Formula & Symmetry & System & Theory & Remark & Result & measured \\
\hline
ZrCo2Si2 & I4/mmm & - & r2SCAN & - & theoretical band gap Eg 0.0 eV & - \\
CdHg5S4Te2 & P3m1 & - & PBEsol & without LO-TO splitting & highest Γ-point phonon frequency 271 cm⁻¹ & - \\
ordered MgAuAl0.75Ga0.25 & P-43m & - & rev-vdW-DF2 & doubtful: it includes the strain energy of another functional's geometry & enthalpy of formation -0.4 eV atom⁻¹ & - \\
BaSr2NiSi2O8 & P-3m1 & - & rigid-ion Morse (force field) & - & bulk modulus 93 GPa & - \\
ZrSn2S3Se3 & P3m1 & biaxial ε∥ = +0.5%, (0001) plane & r²SCAN+D3(BJ)-ATM & - & energy relative to the unstrained structure 0.570 meV per atom; mean biaxial stress (tension positive) 0.730 GPa & - \\
SrMg2O3 & Immm & - & PBEsol & - & static dielectric constant 17 & - \\
delafossite ScCuO2 & R-3m & biaxial ε∥ = +1.5%, (11-20) plane & MACE-MPA-0 (machine-learned potential) & without LO-TO splitting & highest Γ-point phonon frequency 620 cm⁻¹ & - \\
NaLa2TaO6 & P21/c & uniaxial strain ∥ [100]: +3% & HISS & - & theoretical lowest direct band-gap energy E_dir 6.644 eV & - \\
Al3Sb2As & Cm & - & r2SCAN & - & conduction-band effective mass 0.14 m0 & - \\
PtTe & R-3m & - & rev-vdW-DF2 & - & lowest q = 0 optical phonon frequency ν_opt (minus sign if imaginary) 88.28 cm⁻¹ & - \\
ZnAlAsSe & R3m & biaxial ε∥ = -1.5%, (0001) plane & BEEF-vdW & - & V/N 23 A^3/atom & - \\
Mg2ZrO4 & C2/m & - & LDA & - & transverse elastic wave velocity in the polycrystal 3.976 km s⁻¹; elastic Debye temperature θD 572.0 K & - \\
LaRh2Si2N & I4/mmm & biaxial ε∥ = +3%, (100) plane & HSE06 & without LO-TO splitting & highest Γ-point phonon frequency 879 cm⁻¹ & - \\
AgBO2 & C2/c & - & vdW-DF3-opt2 & - & V/N 12 A^3/atom & - \\
LiIn2AsTe2 & I-4m2 & - & BEEF-vdW & - & conduction-band effective mass 0.07 m0 & - \\
Ga5AlP2As4 & R3 & +3.6% axial strain along [1-100] at fixed cross-section & r2SCAN & - & lowest q = 0 optical phonon frequency ν_opt (minus sign if imaginary) 68.89 cm⁻¹ & - \\
rock-salt SrS & - & - & PET-OMAD-S (machine-learned potential) & - & Poisson's ratio (Hill) 0.241; isotropic aggregate VP 5.023 km s⁻¹; transverse elastic wave velocity in the polycrystal 2.934 km s⁻¹; elastic Debye temperature θD 324.5 K & - \\
HfTa3CN3 & Pm-3m & - & HSEsol & - & theoretical band gap Eg 0.0 eV & - \\
hexagonal MgB2 & - & - & PBEsol & - & phonon-induced electrical resistivity parallel to the basal plane at 300 K 5.881 μΩ·cm; c-axis resistivity due to electron-phonon scattering at 300 K 5.605 μΩ·cm; dimensionless electron–phonon coupling λel-ph 0.593; electron mean free path at 300 K 19.41 nm & resistivity = 9.6 μΩ cm (polycrystal, 300 K), resistivity = 8 μΩ cm (AlB2 type, 273 K), electron–phonon coupling constant = 0.89 (polycrystal, 87.7% dense, by McMillan's formula, McMillan formula with Tc = 39 K) \\
CuAu-ordered CuAlSe2 & - & +1.6% axial strain along [110] at fixed cross-section & r²SCAN+D3(BJ) & - & lowest q = 0 optical phonon frequency ν_opt (minus sign if imaginary) 42.97 cm⁻¹ & - \\
CaIn2Se4 & Fd-3m & - & PBEsol & without LO-TO splitting & highest Γ-point phonon frequency 228 cm⁻¹ & - \\
cubic perovskite YAlO3 & - & - & HSE06 & - & theoretical lowest direct band-gap energy E_dir 5.072 eV & - \\
ZrCuAg2 & I4/mmm & - & HSE06 & - & theoretical band gap Eg 0.0 eV & - \\
InGaAl2P4 & P-42m & +2.4% uniaxial strain along [001], other dimensions held & PBEsol & - & energy relative to the unstrained structure 4.414 meV per atom; stress along the uniaxial loading direction (positive for tension) 2.741 GPa & - \\